DFT results

With rMS-RPBEl, we obtain for cubic Pb₂HfNbO₆ in Fm3̄m an atomic volume of 13.9 Å^3/atom.
Calculations on orthorhombic Sr₃V₂O₅H₂ in Immm with r2SCAN+D3(BJ) (remark: not the ground state; doubtful: it includes the strain energy of another functional's geometry) yield a formation energy of -2.43 eV atom⁻¹.
With PBEsol, we obtain for a substitutional silver atom (site 1 of 2) in tetragonal Ge in P4₃2₁2 (1 out of 48) an energy of substitution of 1.62 eV.
With DD-RSH-CAM, we obtain for a lutetium dopant on a tin site in α-PbO2-type SnO₂ (1 out of 8) a calculated widest band gap in the vicinity of the Fermi level of 2.587 eV, a calculated ε(lowest unoccupied) − ε(highest occupied) of 0.917 eV, a total spin moment ms of the cell of 1 μB and a largest on-site spin moment of 0.440 μB. When SnO2 (Pbcn) is measured, the band gap is 3.74 eV (film, optical transmission).
Calculations on the neutral magnesium vacancy in cubic Rb₂MgMnF₆ in Fm3̄m (40 atoms per supercell) with PBEsol+U yield a total spin moment ms of the cell of 18 μB and a largest on-site spin moment of 4.697 μB.
With HSE06, we obtain for Sr2Pd2Ag in P4/mbm a calculated bandgap energy of 0.00 eV.
With optB88-vdW, we obtain for the neutral tellurium vacancy in trigonal Cd₄Hg₂Se₅Te in P3m1 (48-atom supercell, referenced to the pure elements) (remark: doubtful: it includes the strain energy of another functional's geometry) a formation energy of 1.65 eV.
Calculations on tetragonal Zn₃SnSe₄ in I4̄2m with PBEsol yield a formation energy of -0.46 eV atom⁻¹.
With r2SCAN, we obtain for monoclinic MgSn₄Te₅ in C2/m a calculated ε(lowest unoccupied) − ε(highest occupied) of 0.094 eV.
Calculations on a selenium dopant on a silicon site (site 1 of 2) in two-layer pseudowollastonite (CaSiO₃) in C2/c (1 out of 6) with HSE06 (remark: doubtful: two programs disagree under PBEsol) yield an energy of substitution of 8.59 eV.
Calculations on trigonal HfSn₄S₂Se₈ in P3m1 with PET-OMat-S+D3(BJ) (machine-learned potential) yield a formation energy of -0.60 eV atom⁻¹.
With HSE06, we obtain for a (010)-oriented surface of monoclinic BiSO₃F in P2₁/m (14.2 Å slab) a calculated bandgap energy of 4.29 eV.
Calculations on a (110)-oriented surface of tetragonal ScTiO in P4/nmm (8.9 Å slab) with r2SCAN yield an average nearest-neighbour interatomic distance of 2.144 Å, a film thickness measured between the outermost atomic centers of 6.725 Å and a separation of the closest pair of atoms of 2.070 Å.
Calculations on a (100)-oriented surface of monoclinic Ba₂Cu₄Zn₅ in C2/m (5.1 Å slab) with r2SCAN+SOC yield a D(E) averaged from about 0.2 eV below to about 0.2 eV above EF of 0.574 states/eV per atom.
With r2SCAN, we obtain for the neutral copper vacancy in tetragonal Ag₇Cu in P4/mmm (32 atoms per supercell) a D(E) averaged from about 0.4 eV below to about 0.4 eV above EF of 0.270 states/eV per atom.
Calculations on orthorhombic MoCoGe₄ in Pmc2₁ with r2SCAN yield an atomic volume of 14.8 Å^3/atom.
Calculations on orthorhombic ordered AlAs₀.₇₅Sb₀.₂₅ in Amm2 with optB88-vdW yield a calculated widest band gap in the vicinity of the Fermi level of 1.073 eV and a calculated ε(lowest unoccupied) − ε(highest occupied) of 1.073 eV.
Calculations on monoclinic Mg₃ZnAl in C2/m with OFR2 yield a D(E) averaged from about 0.2 eV below to about 0.2 eV above EF of 0.321 states/eV per atom.
With BEEF-vdW, we obtain for monoclinic ordered Sn₀.₂₅Ge₀.₇₅ in C2 (remark: doubtful: it includes the strain energy of another functional's geometry) a formation energy of 0.05 eV atom⁻¹.
Calculations on a gold dopant on a platinum site (site 1 of 2) in D024 TiPt₃ (1 out of 24) with PBEsol yield an energy of substitution of 0.91 eV.
With GAM, we obtain for neutral interstitial nitrogen in tetragonal ordered In₀.₇₅Ga₀.₂₅N in P4̄m2 (32 atoms per supercell) (remark: doubtful: the moment doesn't fit the electron count, so bands are partly filled on this k-mesh) a total spin moment ms of the cell of 1.113 μB and a largest on-site spin moment of 0.335 μB.
Calculations on monoclinic Hf₂VSe₃Te₃ in Cm with vdW-DF-cx yield a total magnetic moment per atom of 0.16 μ_B/atom.
With HSE06, we obtain for a (010)-oriented surface of monoclinic K₄ThO₄ in C2/m (3.7 Å slab) a calculated bandgap energy of 2.11 eV.
Calculations on a (001)-oriented surface of tetragonal MoSn₂O₆ in P4₂/mnm (4.9 Å slab) with PBEsol (remark: doubtful) yield a surface energy per unit area of 1.29 J/m^2.